Calculated properties

Calculations on Co2LaB2 (space group No. 139) with DFT-PBE yield an electronic density of states at the Fermi level N(E_F) of 0.445 states/eV per atom.
Calculations on a freestanding sheet of TaSnS2Te2 with DFT-PBEsol yield a mean nearest-neighbor separation of 2.611 angstrom, a thickness excluding van der Waals radii of 3.792 angstrom, a unit-cell parameter a of 3.538 angstrom, a unit cell dimension b of 6.956 angstrom and an avg. NN distance at the Sn site (6 neighbors) of 2.873 angstrom.
Calculations on SnWS4 (space group No. 65) with MACE-MPA-0 (machine-learned potential) (remark: doubtful: it relaxed to a cell whose proportions differ from the given one's by over 8%) yield a formation enthalpy of -0.23 eV atom⁻¹.
Calculations on SnInAu2Sb2 (space group No. 160) ([0001] axis strained uniaxially by -1.5%) with PET-OMAD-S (machine-learned potential) yield a ΔE vs. the undeformed cell of 0.952 meV/atom and an axial stress under uniaxial loading (tensile positive) of -0.436 GPa.
With DFT (LDA), we obtain for cuprite dicopper oxide a unit-cell parameter a of 4.182 angstrom, a ρ_calc of 6.499 g/cm³ and a mean nearest-neighbor separation of 1.811 angstrom. As measured, it has a = 4.26 Å (cubic) and a density of 5.975 g/cm³ (cuprite).
With DFT-r2SCAN, we obtain for Al2Cd2InScO8 (space group No. 6) (at a pressure of 3 GPa) (remark: doubtful) a hole effective mass (harmonic mean over directions) of 4.133 m_e.
With MEAM (force field), we obtain for Co4Fe (space group No. 12) a mean atomic volume of 11.3 Å^3/atom.
Calculations on a freestanding sheet of BiSrSe2F (at the lattice parameters of SrBiS2F) with DFT-PBEsol yield a mean nearest-neighbor separation of 2.616 angstrom, a thickness excluding van der Waals radii of 12.23 angstrom and an average Se-site bond length (first coordination sphere) of 2.844 angstrom.
With DFT (LDA), we obtain for NaKH2 (space group No. 123) (+4.5% [110]/[001] shear strain) a mean clamped-ion dielectric constant of 3.242 and a directionally averaged long-wavelength refractive index of 1.801.
With HSE06@PBE, we obtain for wurtzite magnesium monosulfide a calculated E_gap of 4.37 eV.
With DFT-PBEsol, we obtain for Zn2HfBa (space group No. 123) ([110] axis strained by +2%, remaining dimensions unchanged) a density of electronic states g(E) within roughly 0.2 eV on either side of the Fermi level of 0.652 states/eV per atom, a Fermi-surface average of v_F of 4.001 10⁵ m/s, a ΔE vs. the undeformed cell of 3.429 meV/atom and an axial stress under uniaxial loading (tensile positive) of 2.346 GPa.
With DFT-PBEsol, we obtain for Zn2CdMgS4 (space group No. 6) an avg. NN distance at the S site (4 neighbors) of 2.405 angstrom.
Calculations on Nb4ZrC2N3 (space group No. 166) with PET-MAD-S 1.6 (machine-learned potential) yield a mean atomic volume of 11.4 Å^3/atom.
Calculations on a freestanding sheet of HfNBr (hafnium nitride bromide) (+3% in-plane biaxial strain) with DFT-PBE yield an ionization potential of 6.29 eV.
With HSE06@PBE, we obtain for Li3GeC2 (space group No. 44) a calculated minimum vertical band gap of 1.812 eV.
With PBE0, we obtain for LaTeCl (space group No. 129) ([110] axis strained uniaxially by -3.6%) a calculated minimum vertical band gap of 1.687 eV.
Calculations on wurtzite InP (space group P63mc) (-2% biaxial strain in the (0001) plane) with PBE+D3(BJ) yield a mean atomic volume of 25.3 Å^3/atom. As measured, unstrained InP (F-43m) has a volume of 25.41 Å³/atom (diffraction).
Calculations on Ge3Si3N8 (space group No. 5) with DFT-PBE (remark: doubtful) yield a hole effective mass (harmonic mean over directions) of 1.476 m_e.
With DFT (LDA), we obtain for Ag4Bi (space group Ccce) a density of electronic states g(E) within roughly 0.2 eV on either side of the Fermi level of 0.319 states/eV per atom.
Calculations on W3MoS8 (space group P-6m2) (+2.4% biaxial strain in the (0001) plane) with GFN1-xTB (tight binding) yield an average electron effective mass of 0.79 m_e.
With DFT-PBE, we obtain for AlIn2ScN4 (space group No. 25) a ρ_calc of 6.408 g/cm³ and a mean nearest-neighbor separation of 2.184 angstrom.
Calculations on ZnHgBeTe3 (space group No. 8) with DFT-PBEsol yield a mean atomic volume of 27.7 Å^3/atom.
With GFN1-xTB (tight binding), we obtain for Pb4SSeTe2 (space group No. 47) a ΔE vs. Pmm2 order of 68.13 meV/atom.
With Tersoff (force field), we obtain for hexagonal diamond elemental silicon (space group No. 194) a G_H of 51.96 GPa, an E_VRH of 132.4 GPa, a C11 of 172.3 GPa, a C12 of 69.27 GPa, a C13 of 51.80 GPa and a C33 of 189.8 GPa. When Si (Fd-3m) is measured, the shear modulus is 65.97 GPa (298 K, quasi-isotropic). When Si (diamond cubic, Fd-3m) is measured, the Young's modulus is 179 GPa (298 K).